Calculated properties

[HSE] 6H hexagonal perovskite Ba3SrTa2O9: calculated width of the largest electronic gap close to EF = 5.674 eV, calculated occupied-unoccupied gap = 5.674 eV
[RS-DDH] kieserite-type H2NiSeO5: calculated width of the largest electronic gap close to EF = 5.488 eV, calculated occupied-unoccupied gap = 5.488 eV, maximum site-projected spin moment = 1.750 Bohr magnetons
[HSE] orthorhombic MnWO4 (space group No. 63), neutral interstitial hydrogen, periodic cell with 36 atoms (remark: not the ground state): calculated width of the largest electronic gap close to EF = 2.286 eV, calculated occupied-unoccupied gap = 2.286 eV, net spin magnetization integrated over the cell = 29 Bohr magnetons, maximum site-projected spin moment = 4.414 Bohr magnetons
[MN15] monoclinic BiSb3Te3 (space group No. 12) (remark: doubtful): calculated width of the largest electronic gap close to EF = 0.485 eV, calculated occupied-unoccupied gap = 0.485 eV
[HSE] triclinic Ag2SbAlS4 (space group No. 1), selenium-on-sulfur substitution (site 3 of 4), 1/16 substitution: calculated width of the largest electronic gap close to EF = 1.738 eV, calculated occupied-unoccupied gap = 1.738 eV
[r²SCAN] Ga2Te5 (space group I4/m), Ni substituting for Te (4-fold site), 1 in 20: calculated width of the largest electronic gap close to EF = 1.097 eV, calculated occupied-unoccupied gap = 1.097 eV [observed: Ga2Te5 (I4/m): smallest direct gap 1.36 eV (film, optical absorption corrected for scattering)]
[DD-r2SCANH] orthorhombic CsPbBr3 (space group No. 63), chlorine-on-bromine substitution (4-fold site), 1/18 substitution: calculated width of the largest electronic gap close to EF = 4.766 eV, calculated occupied-unoccupied gap = 4.766 eV
[HSE06+D3(BJ)] orthorhombic ordered ScSBr0.5I0.5 (space group No. 25), tellurium-on-bromine substitution, 1/4 substitution (remark: doubtful): calculated width of the largest electronic gap close to EF = 1.276 eV
[PBE0] monoclinic CaTiGeO5 (space group No. 15), gallium-on-germanium substitution, 1/4 substitution: calculated width of the largest electronic gap close to EF = 3.575 eV, calculated occupied-unoccupied gap = 0.000 eV, net spin magnetization integrated over the cell = 1 Bohr magnetons, maximum site-projected spin moment = 0.350 Bohr magnetons
[HSE] orthorhombic CoAsO4 (space group No. 30), tin-on-arsenic substitution, 1/4 substitution (remark: doubtful): calculated width of the largest electronic gap close to EF = 1.767 eV
[r2SCAN0+SOC] InAl2BP4 (space group R3m): calculated width of the largest electronic gap close to EF = 1.692 eV, calculated occupied-unoccupied gap = 1.692 eV
[TASK] Rb2HgO2 (space group I4/mmm), Li substituting for Hg, 1 in 9: calculated width of the largest electronic gap close to EF = 3.439 eV, calculated occupied-unoccupied gap = 0.000 eV